NaCl-type InSb, under biaxial strain of +0.5% in the (001) plane by SevenNet-l3i5 (machine-learned potential) => average volume per atom 29.2 Å^3/atom [experimental value: unstrained InSb (F-43m): volume 33.98 Å³/atom (diffraction)]
trigonal ordered Sn0.125Ge0.125Si0.75 (#156) by PET-MAD-S 1.6 (machine-learned potential) => average volume per atom 22.1 Å^3/atom
Fe2Co3Ni3 (P-4m2) by RPBE => average volume per atom 11.4 Å^3/atom
monoclinic lead zirconium titanium oxide Pb3ZrTi2O9 (#6) by r2SCAN => average volume per atom 13.6 Å^3/atom
tetragonal WGeSi (#107) by rVV10 => average volume per atom 14.9 Å^3/atom
tetragonal ordered Ge0.2Si0.8C (#119) by GFN1-xTB (tight binding) => average volume per atom 11.5 Å^3/atom
cubic BaZrO3, under biaxial strain of +0.8% in the (110) plane by PBE => average volume per atom 15.4 Å^3/atom [experimental value: unstrained BaZrO3 (Pm-3m): volume 14.73 Å³/atom (diffraction)]
trigonal Zn3S2Se (#156), under biaxial strain of +3.6% in the (0001) plane by MACE-MPA-0 (machine-learned potential) => average volume per atom 22.5 Å^3/atom
AlB3N4 (C2/m), at 6 GPa by PBE+D3(BJ) => average volume per atom 8.6 Å^3/atom
monoclinic lithium gold chloride Li2Au3Cl6 (#12), pressure: 4.5 GPa by PBE => average volume per atom 20.1 Å^3/atom
monoclinic ZnN4H8Br2 (#12), under biaxial strain of +2% in the (001) plane by PET-MAD-S 1.6 (machine-learned potential) => average volume per atom 10.8 Å^3/atom
AuAgCu2 (P4/mmm) by EAM (force field) => average volume per atom 14.6 Å^3/atom